DFT results

According to r²SCAN, LiZnGe (P-6m2) has a heat of formation of -0.27 eV atom⁻¹.
At the isotropic Eliashberg theory in PBEsol level, LaY (P63/mmc) shows an isotropic Migdal–Eliashberg critical temperature of 4.1 K. In the lab, LaY (phase not stated) shows a superconducting temperature of 1.7 K.
At the r²SCAN level, Lu3In2Ga7O18 (Cm) shows a computed energy gap of 2.80 eV.
At the PBEsol+DMFT at 600 K with a fixed double counting, paramagnetic level, Heusler Ru2MnSi (Fm-3m) (double counting: fixed, kelvin: 600) shows a computed paramagnetic-phase band gap from dynamical mean-field theory of 0.0 eV, a largest persistent on-site moment along one axis in the paramagnetic DMFT solution of 3.1 μ_B and a largest equal-time local moment ⟨m_z²⟩^(1/2) from dynamical mean-field theory (DMFT) of 3.38 μ_B.
According to r2SCAN+rVV10, averaged at 300 K, YCu3Te3 (R-3) has a ⟨mh*⟩ of 0.37 mₑ.
According to LDA, Ti2B2O (P-6m2) (compare: mixture) has a volume V calculated within the local density approximation (LDA) of 8.67 Å³/atom and a formation energy in the local density approximation of -1.813 eV atom⁻¹.
At the HSE06 level, TlSr2BiS4 (Cmmm) shows a computed Eg (direct) of 1.14 eV.
At the r2SCAN+rVV10 level, NaBiS2 (Fd-3m) shows a cell volume per atom of 23.4 Å³/atom.
At the GGA-PBEsol level, CaRh2Si2 (I4/mmm) shows a ρ(300 K) of 10.8 μΩ·cm.
According to r²SCAN, KNa2B3O6 (P21/c) has an electronic part of the relative permittivity (εel) of 2.36, a wavenumber of the softest optical phonon of 49 cm^-1, a highest optical phonon frequency for q → 0 including the nonanalytic term of 1566 cm^-1 and a polar coupling factor 1/ε(∞) − 1/ε(0) of 0.271.
At the r²SCAN level, Nb4W (Fmmm) shows a computed energy gap of 0.00 eV.
At the r2SCAN+rVV10 level, LiPF6 (R-3) shows a computed energy gap of 9.09 eV.
At the r²SCAN level, NaCd4As3 (R-3m) shows a cell volume per atom of 24.6 Å³/atom. In the lab, it shows a volume of 24.12 Å³/atom (200 K, diffraction).
According to r2SCAN with independent particles and HSE06's gap, at long wavelengths, Ba2P2Se6 (P21/c) has a long-wavelength birefringence in the independent-particle approximation of 0.121 and an independent-particle refractive index in the long-wavelength limit of 2.37.
At the GGA-PBEsol level, ScTa2AlC2 (P63/mmc) shows a heat of formation of -0.66 eV atom⁻¹.
At the r²SCAN level, Si2(CN2)N2 (Aea2) shows a maximum eigenvalue of the hole effective-mass tensor of 6.54 mₑ, a separation ΔE between the top valence band and the next lower band at the hole band edge of 0.31 eV, a minimum same-k energy spacing from the lowest conduction band to the next near the conduction band minimum of 0.19 eV and a minimum splitting between the top two valence bands near the VBM of 0.00 eV.